Crystal & Space group & System & Functional & Remark & Result & measured \\
\hline
monoclinic Cu$_{2}$CdIn$_{2}$Se$_{5}$ & Cm, #8 & - & HSE & - & calculated E$_{g}$ 0.6 eV & - \\
hexagonal LaPtZn & P$\bar{6}$m2, #187 & - & r²SCAN & without LO-TO splitting & highest-frequency Γ mode without LO–TO splitting 192 cm-1 & - \\
Sr2AsCl & R-3m & - & WC & - & reciprocal of the direction-averaged inverse hole effective mass 0.568 m0 & - \\
orthorhombic TlHBr & Immm, #71 & - & LDA & - & electron effective mass m* 0.41 m0 & - \\
CdZn2SeTeS & Cm, monoclinic & - & DD-RSH-CAM & - & calculated E$_{g}$ 1.9 eV & - \\
rhombohedral ZnIrF$_{6}$ & R$\bar{3}$, #148 & - & GGA-PBEsol & - & isotropic aggregate V$_{S}$ 1.934 km s⁻¹; θ$_{D}$ from the mean sound velocity 274.1 K & - \\
tetragonal ordered BeS$_{0.5}$Se$_{0.5}$ & I$\bar{4}$2d, #122 & P = 8 GPa & WC & - & calculated direct gap E$_{g}$,dir 4.101 eV & - \\
W3PN2 & R32 & - & LDA & doubtful: the cell and its end members may not have kept one structure & excess enthalpy over a mechanical mixture of P$\bar{6}$m2 WN and P$\bar{6}$m2 WP 272.7 meV atom⁻¹ & - \\
rhombohedral Y$_{2}$Al$_{2}$Se & R$\bar{3}$m, #166 & - & HSE12 & - & electronic DOS in a window of about ±0.2 eV centered on the Fermi energy 0.263 states/eV per atom & - \\
tetragonal Zr$_{2}$Zn & I4/mmm, #139 & - & OFR2 & - & calculated E$_{g}$ 0.0 eV & - \\
tetragonal CaMg$_{2}$Cu$_{3}$ & P4/mmm, #123 & - & r²SCAN & - & lowest zone-centre optic mode frequency (negative when imaginary) 91.15 cm-1 & - \\
Cd3ZnSe4 & R3m & - & HSE & without LO-TO splitting & highest-frequency Γ mode without LO–TO splitting 222 cm-1 & - \\
orthorhombic MoPd$_{2}$ & Immm, #71 & - & GGA-PBEsol & - & average volume per atom 15 Å3/atom & - \\
L12 NiAu3 & Pm-3m & - & MN15-L & doubtful & electronic DOS in a window of about ±0.2 eV centered on the Fermi energy 0.619 states/eV per atom; mean Fermi velocity ⟨v$_{F}$⟩ 4.492 10⁵ m/s & - \\
delafossite ScCuO2 & R-3m & - & r²SCAN & - & lowest zone-centre optic mode frequency (negative when imaginary) 138.0 cm-1 & - \\
Cd3BAsO3 & P63/mmc & - & PBEsol+D3(BJ) & doubtful: it includes the strain energy of another functional's geometry & enthalpy of formation -1.1 eV/atom & - \\
tetragonal LaNi$_{2}$As$_{2}$ & I4/mmm, #139 & (001)-plane biaxial strain: +1.5%, cell clamped out of plane & PET-MAD-S 1.6 (machine-learned potential) & - & E(ε) − E(0) 5.624 meV atom⁻¹; mean in-plane stress σ$_{∥}$ (positive = tensile) 3.373 GPa & - \\
zincblende InP & - & +0.8% [110] uniaxial strain & GFN1-xTB (tight binding) & - & average volume per atom 27 Å3/atom & unstrained InP (F-43m): volume = 25.03 Å³/atom (diffraction) \\
orthorhombic PtPd$_{2}$ & Cmcm, #63 & - & rev-vdW-DF2 & - & average volume per atom 15 Å3/atom & - \\
cubic Pt$_{2}$Al & Fm$\bar{3}$m, #225 & - & GGA-PBEsol & - & electron-phonon coupling constant λ 0.151; electron MFP at 300 K 34.97 nm & - \\
tetragonal Sc$_{3}$NiIn$_{2}$ & P4/mmm, #123 & - & GGA-PBEsol & - & lowest zone-centre optic mode frequency (negative when imaginary) 73.62 cm-1 & - \\
YCu2Al3 & P6/mmm & - & r²SCAN & without LO-TO splitting & highest-frequency Γ mode without LO–TO splitting 472 cm-1 & - \\
hexagonal ScAu$_{5}$ & P$\bar{6}$2m, #189 & - & GGA-PBEsol & - & average volume per atom 17 Å3/atom & - \\
tetragonal VNb$_{2}$CN$_{2}$ & I4/mmm, #139 & - & GGA-PBEsol & - & enthalpy of formation -1.0 eV/atom & - \\
V2CO & R3m & - & PET-OMAD-S (machine-learned potential) & - & elastic modulus C$_{44}$ 114.5 GPa; Poisson's ratio (Hill) 0.296; longitudinal wave velocity of the polycrystalline aggregate 8.241 km s⁻¹; isotropic aggregate V$_{S}$ 4.434 km s⁻¹; θ$_{D}$ from the mean sound velocity 714.4 K & - \\
IrPtSn4 & P4/mmm & +1.6% biaxial strain in the (001) plane & PET-OMat-S (machine-learned potential) & - & average volume per atom 23 Å3/atom & - \\
Sc4Au4Sn3Ge & P-43m & - & r²SCAN & - & ρ$_{calc}$ 8.806 g/cm^3; avg. NN distance r$_{NN}$ 2.757 Å; lattice parameter a 6.410 Å; mean bond length at the Sn site for 4-fold coordination 2.795 Å; mean bond length at the Ge site for 4-fold coordination 2.718 Å & - \\
cubic YTiAl$_{4}$ & F$\bar{4}$3m, #216 & - & GGA-PBEsol & - & bulk elastic modulus 98 GPa & - \\
CsNa2SbSeS3 & Cm & - & r²SCAN & - & average volume per atom 31 Å3/atom & - \\
tetragonal LaAuGa$_{6}$ & P4/mmm, #123 & +2% (100) biaxial strain & r²SCAN & - & calculated E$_{g}$ 0.0 eV & - \\
TiCoSb & P4/nmm & - & GGA-PBEsol & - & calculated E$_{g}$ 0.0 eV & - \\
ScGa2Al2N5 & R3m & -0.5% biaxial strain in the (0001) plane & HSE12 & without LO-TO splitting & highest-frequency Γ mode without LO–TO splitting 832 cm-1 & - \\